When TlScLi2S2Se2 (No. 1) (uniaxial strain ε = -1.5% along [010]) is calculated with HSE06 hybrid DFT, the lowest optical phonon at the zone centre (negative if imaginary) is 65.82 cm⁻¹.
We ran GGA-PBEsol on Al2ZnPdSr (No. 107) and found that its lowest optical phonon at the zone centre (negative if imaginary) is 103.0 cm⁻¹.
We ran PET-MAD-S 1.6 (machine-learned potential) on NbTiSi2 (Amm2) and found that its lowest optical phonon at the zone centre (negative if imaginary) is 184.3 cm⁻¹.
When Cd3La2Ca (No. 123) is calculated with HSE06 hybrid DFT, the lowest optical phonon at the zone centre (negative if imaginary) is 57.42 cm⁻¹.
When MgS (No. 136) (+1% (110) biaxial strain) is calculated with GGA-PBEsol, the lowest optical phonon at the zone centre (negative if imaginary) is 44.06 cm⁻¹, the mean lattice thermal conductivity at 300 K is 15.73 W/(m K), the lattice thermal conductivity across the c axis at 300 K is 13.93 W/(m K), the lattice thermal conductivity along the c axis at 300 K is 19.33 W/(m K) and the mean lattice thermal conductivity at 300 K with a single isotope of each element is 16.18 W/(m K).
When YPtAl (P-62m) is calculated with HSE06 hybrid DFT, the lowest optical phonon at the zone centre (negative if imaginary) is 77.60 cm⁻¹.
When MoTa4Nb (No. 156) is calculated with GGA-PBEsol, the lowest optical phonon at the zone centre (negative if imaginary) is 108.6 cm⁻¹, the resistivity from phonons at 300 K (in the basal plane) is 17.49 μΩ cm, the resistivity from phonons at 300 K (along c) is 16.30 μΩ cm, the electron-phonon coupling constant λ is 0.701 and the electrons' mean free path at 300 K is 4.063 nm.
We ran GGA-PBEsol on AlLi2 (No. 65) and found that its lowest optical phonon at the zone centre (negative if imaginary) is 103.1 cm⁻¹.
We ran HSE06 hybrid DFT on Zn3CdMgO5 (No. 160) and found that its lowest optical phonon at the zone centre (negative if imaginary) is 42.42 cm⁻¹.
We ran r2SCAN meta-GGA on SnGeSi (No. 164) (applied [11-20]–[1-100] shear of +1.8%) and found that its lowest optical phonon at the zone centre (negative if imaginary) is 43.85 cm⁻¹.
When Mg3Sr2O5 (No. 71) is calculated with rigid-ion Morse (force field), the lowest optical phonon at the zone centre (negative if imaginary) is 59.87 cm⁻¹.
When Zn3MgBa4Ge4 (No. 121) is calculated with PET-OMat-S (machine-learned potential), the lowest optical phonon at the zone centre (negative if imaginary) is 58.05 cm⁻¹.
When GaCaSr2N3 (No. 123) is calculated with rev-vdW-DF2, the lowest optical phonon at the zone centre (negative if imaginary) is 87.04 cm⁻¹.
When ZnAgCaSi2 (No. 119) (ε_biax = +3% in the (001) plane, all other strains zero) is calculated with PET-OMat-S (machine-learned potential), the lowest optical phonon at the zone centre (negative if imaginary) is 69.96 cm⁻¹.
We ran DFT-LDA on Zn4RbP2As (No. 123) and found that its lowest optical phonon at the zone centre (negative if imaginary) is -82.99 cm⁻¹.
When AlCu (P6/mmm) (-2.4% uniaxial strain along [1-100]) is calculated with HSE06 hybrid DFT, the lowest optical phonon at the zone centre (negative if imaginary) is 58.21 cm⁻¹.
When fluorite-type Al2Pt (uniaxial strain ε = -1.2% along [111]) is calculated with MEAM (force field), the lowest optical phonon at the zone centre (negative if imaginary) is 340.6 cm⁻¹.
When Ba3SiO (No. 74) (at p = 6 GPa) is calculated with r2SCAN meta-GGA, the lowest optical phonon at the zone centre (negative if imaginary) is 10.57 cm⁻¹.
When Zn4As2IBr (No. 82) (-1.6% (100) biaxial strain) is calculated with GGA-PBEsol, the lowest optical phonon at the zone centre (negative if imaginary) is 36.56 cm⁻¹.
We ran r2SCAN meta-GGA on hcp Au and found that its lowest optical phonon at the zone centre (negative if imaginary) is 33.76 cm⁻¹.
We ran r2SCAN meta-GGA on SnGa2Te (No. 122) and found that its lowest optical phonon at the zone centre (negative if imaginary) is 51.19 cm⁻¹.
When Ga3Al5As4Bi4 (R3m) is calculated with r2SCAN meta-GGA (remark: metallic, and in good metals electrons carry most of the heat; the lattice part leaves out scattering by electrons, so may be too high), the lowest optical phonon at the zone centre (negative if imaginary) is 22.05 cm⁻¹, the mean lattice thermal conductivity at 300 K is 10.56 W/(m K), the lattice thermal conductivity across the c axis at 300 K is 12.83 W/(m K) and the mean lattice thermal conductivity at 300 K with a single isotope of each element is 10.61 W/(m K).
We ran GGA-PBEsol on Co2NbZr2 (No. 71) (+3.6% (001) biaxial strain) and found that its lowest optical phonon at the zone centre (negative if imaginary) is 126.5 cm⁻¹.
When α-Al4SiC4 (uniaxial strain ε = +1% along [1-100]) is calculated with GGA-PBEsol, the lowest optical phonon at the zone centre (negative if imaginary) is 80.53 cm⁻¹.
We ran r2SCAN meta-GGA on La2NiCu (Amm2) (on the lattice of La2PdCu) and found that its lowest optical phonon at the zone centre (negative if imaginary) is 57.37 cm⁻¹.
We ran HSE06 hybrid DFT on hcp Fe (No. 194) (-1.5% (11-20) biaxial strain) and found that its lowest optical phonon at the zone centre (negative if imaginary) is 265.4 cm⁻¹.
When SnSi4C3Ge2 (Cm) is calculated with r2SCAN meta-GGA, the lowest optical phonon at the zone centre (negative if imaginary) is 93.66 cm⁻¹.
We ran PET-MAD-S 1.6+D3(BJ) (machine-learned potential) on Cs2SrHgCl6 (Fm-3m) and found that its lowest optical phonon at the zone centre (negative if imaginary) is -60.47 cm⁻¹.
We ran SevenNet-0 (machine-learned potential) on Zn2C (No. 194) and found that its lowest optical phonon at the zone centre (negative if imaginary) is 35.66 cm⁻¹.
When Li2BaTe2 (P-3m1) is calculated with GGA-PBEsol, the lowest optical phonon at the zone centre (negative if imaginary) is 68.21 cm⁻¹, the mean electronic relative permittivity is 5.829, the mean lattice thermal conductivity at 300 K is 5.009 W/(m K), the lattice thermal conductivity across the c axis at 300 K is 5.248 W/(m K), the lattice thermal conductivity along the c axis at 300 K is 4.530 W/(m K) and the mean lattice thermal conductivity at 300 K with a single isotope of each element is 5.178 W/(m K).
We ran GGA-PBEsol on NbFeSb (F-43m) (-1% biaxial strain in the (001) plane) and found that its lowest optical phonon at the zone centre (negative if imaginary) is 206.2 cm⁻¹, its mean lattice thermal conductivity at 300 K is 29.52 W/(m K), its lattice thermal conductivity across the c axis at 300 K is 29.95 W/(m K), its lattice thermal conductivity along the c axis at 300 K is 28.65 W/(m K) and its mean lattice thermal conductivity at 300 K with a single isotope of each element is 29.80 W/(m K). In experiments on unstrained NbFeSb (F-43m), the thermal conductivity is 14 W/(m K) (polycrystal, 295 K, laser flash).
When Al5P4As (I-4) is calculated with GGA-PBEsol, the lowest optical phonon at the zone centre (negative if imaginary) is 134.1 cm⁻¹, the mean electronic relative permittivity is 8.548, the mean lattice thermal conductivity at 300 K is 38.12 W/(m K), the lattice thermal conductivity across the c axis at 300 K is 38.37 W/(m K), the lattice thermal conductivity along the c axis at 300 K is 37.61 W/(m K) and the mean lattice thermal conductivity at 300 K with a single isotope of each element is 38.12 W/(m K).